1. LaAlGa$_{2}$S$_{6}$ (#123): SevenNet-l3i5 (machine-learned potential) cell volume per atom 21.2 Å³ per atom
2. nevskite (BiSe), (0001)-plane biaxial strain: +1.6%: PBE+D3(BJ) cell volume per atom 29.4 Å³ per atom [expt.: unstrained BiSe (Fm-3m): volume = 26.87 Å³/atom (diffraction)]
3. TaNbMoP$_{3}$ (#38), uniaxial [100] strain of -2%: DFT (PBEsol) cell volume per atom 15.0 Å³ per atom
4. ordered Si$_{0.5}$Sn$_{0.5}$ (#187): r2SCAN meta-GGA cell volume per atom 27.1 Å³ per atom
5. AgBr (Fm-3m): DFT-LDA cell volume per atom 21.8 Å³ per atom [expt.: volume = 24.07 Å³/atom (diffraction)]
6. PdRu$_{3}$SiGe$_{3}$ (#6): DFT (PBE) cell volume per atom 15.2 Å³ per atom
7. LaAgZr$_{2}$O$_{6}$ (#123), P = 8 GPa: PET-OMat-S (machine-learned potential) cell volume per atom 13.5 Å³ per atom
8. MgZn$_{2}$O$_{3}$ (#8), uniaxial [010] strain of -1%: rigid-ion Morse (force field) cell volume per atom 11.7 Å³ per atom
9. GaAlPAs (Pmm2): DFT (PBEsol) cell volume per atom 21.5 Å³ per atom
10. ordered Ta$_{0.5}$Nb$_{0.5}$Co$_{3}$ (#123): DFT (PBEsol) cell volume per atom 11.6 Å³ per atom
11. lithium niobate-type ZnGeO$_{3}$, (10$\bar{1}$0)-plane biaxial strain: -1%: DFT-LDA cell volume per atom 9.1 Å³ per atom
12. Ga$_{2}$S$_{2}$Te (#109), (001)-plane biaxial strain: +1.6%: PET-OMat-S+D3(BJ) (machine-learned potential) cell volume per atom 25.6 Å³ per atom
13. epsilon-InSe (P-6m2), +1% biaxial strain in the (0001) plane: CHGNet 0.3.0+D3(BJ) (machine-learned potential) cell volume per atom 29.3 Å³ per atom
14. ordered Sn$_{0.5}$Ge$_{0.5}$ (#53), (001)-plane biaxial strain: +1%: DFT (PBEsol) cell volume per atom 28.7 Å³ per atom
15. MnFeGaAs (#4), (010)-plane biaxial strain: +0.75%: DFT (PBEsol) cell volume per atom 12.7 Å³ per atom
16. HfZr3O8 (P-4m2), +3% biaxial strain in the (001) plane: DFT (PBEsol) cell volume per atom 11.6 Å³ per atom